First-principles data

compound & space group & method & bulk modulus K [GPa] & lab value \\
\hline
MgTiRhZn & P4mm & r²SCAN & 98 & - \\
monoclinic CsAsF4 & P21 & r²SCAN & 15 & - \\
ScZr2Fe & Immm & r²SCAN & 90 & - \\
tetragonal Nb3Ge2 & P4/mbm & r²SCAN & 187 & - \\
orthorhombic NiB & Pnma & r²SCAN & 275 & - \\
Hf4PtCu & Cmmm & r²SCAN & 145 & - \\
monoclinic LaMnAl11 & C2/m & r²SCAN & 83 & - \\
orthorhombic SrZnIn3 & Cmcm & r²SCAN & 47 & - \\
cubic TaFeRuAl & F-43m & r²SCAN & 247 & - \\
monoclinic Li2O2 & C2/m & r²SCAN & 73 & Li2O2 (P63/mmc): bulk modulus 94.77 GPa (powder, synchrotron XRD in a diamond anvil cell to 57 GPa) \\
rhombohedral Ta3P6TeO24 & R3 & r²SCAN & 52 & - \\
tetragonal Pd4Bi3 & I4/mmm & r²SCAN & 109 & - \\
VRhIrGa & I-4m2 & r²SCAN & 247 & - \\
orthorhombic C12H8Br2O & Ccc2 & r²SCAN+rVV10 & 10 & - \\
VNiRuPt & Pmmm & r²SCAN & 225 & - \\
triclinic Cu2PS5 & P1 & r²SCAN+rVV10 & 32 & - \\